Calculated properties

As measured, CdS (wurtzite, zincblende) has a band gap of 2.42 eV (300 K, direct).
Task: estimate the HSE06 hybrid DFT result for B1 cadmium sulfide.
Answer: theoretical band gap 1.25 eV

Measurements on AlIn3P4 (alloy, P63mc) find a band gap of 2.05 eV (nanostructure, 300 K, cathodoluminescence).
Q: What does DFT (PBEsol) give for AlIn3P4 [P-43m]?
A: The theoretical band gap is 1.20 eV.

Task: estimate the r2SCAN meta-GGA result for KScHf2O6 [Amm2, orthorhombic].
Answer: theoretical band gap 4.04 eV

Experimentally, Hf0.5Ti0.5O2 (orthorhombic, Pbcn) has an optical gap of 3.42 eV (film, as deposited, indirect allowed transition, XPS Hf:Ti 0.48:0.52, optical absorption).
Q: What does revPBE give for ordered Hf0.5Ti0.5O2 [P-4m2, tetragonal]?
A: The theoretical band gap is 2.42 eV.

Q: What does DFT (PBE) give for a two-dimensional (2D) nanosheet of CaSn3O4 (ε_biax = +1% in plane)?
A: The theoretical band gap is 1.88 eV.

Task: estimate the DFT-LDA result for CuAu-ordered Ga0.5Al0.5N.
Answer: theoretical band gap 3.21 eV

Task: estimate the r2SCAN meta-GGA result for a two-dimensional (2D) nanosheet of TlGaS2 (thallium gallium disulfide).
Answer: theoretical band gap 1.53 eV

Q: What does PBE+D3(BJ) give for a two-dimensional (2D) nanosheet of BiSbSeTe2?
A: The theoretical band gap is 0.77 eV.